[DFT-r2SCAN] Ag5HgSbO6 [P-31c], -3.6% biaxial strain in the (11-20) plane: energy relative to the unstrained cell = 16.74 meV/atom, mean in-plane stress, positive in tension = -4.796 GPa
[SevenNet-0 (machine-learned potential)] GeZnSn2O6 [R3] (remark: doubtful: it relaxed to a cell whose proportions differ from the given one's by over 8%): elastic constant C44 = 1.71 GPa
[DFT-PBEsol] ordered K₀.₅Li₀.₅TaS₃ [R3]: density = 4.837 g/cm³, mean distance to the nearest neighbour = 2.425 Å, lattice constant a = 6.592 Å, lattice constant c = 16.43 Å, mean distance from the S site to its first shell of neighbours = 2.496 Å
[DFT-r2SCAN] CaF2 [Fm-3m], +1% biaxial strain in the (111) plane: hole mass (harmonic mean over directions) = 1.996 m_e, energy relative to the unstrained cell = 1.122 meV/atom, mean in-plane stress, positive in tension = 1.340 GPa
[DFT-r2SCAN] Fe5CoTe6 [P-3m1]: density of states within about 0.4 eV of the Fermi level = 0.869 states/eV per atom, spin polarisation near the Fermi level = -48.18 %, largest spin moment on one atom = 2.588 μB
[WC] GaAlO₃ [Cm]: theoretical smallest direct gap = 3.276 eV; vs measured: GaAlO3 (alloy, R-3c): band gap = 6.45 eV (film, XPS energy-loss onset)
[GFN1-xTB (tight binding)] Al₃PAs₂ [P3m1]: lowest optical phonon at the zone centre (negative if imaginary) = 45.73 cm⁻¹
[optB88-vdW] 1T-PtSe₂, +0.75% equibiaxial strain in (0001): density of states within about 0.2 eV of the Fermi level = 0.199 states/eV per atom, energy relative to the unstrained cell = 1.304 meV/atom, mean in-plane stress, positive in tension = 1.171 GPa
[BLYP] CaZn₅O₆ [Cm]: volume = 13.6 Å³/atom
[DFT (LDA)] MoSiC₂ [P3m1]: density of states within about 0.2 eV of the Fermi level = 0.406 states/eV per atom
[DFT-PBE] Ti₃Cr₃Al₂C₄ [P3̄m1] (remark: doubtful: it includes the strain energy of another functional's geometry): formation energy = -0.48 eV/atom
[PW91] rhombohedral BaTiO3 [R3m], -1.5% uniaxial strain along [0001]: energy relative to the unstrained cell = 2.163 meV/atom, uniaxial stress, positive in tension = -3.197 GPa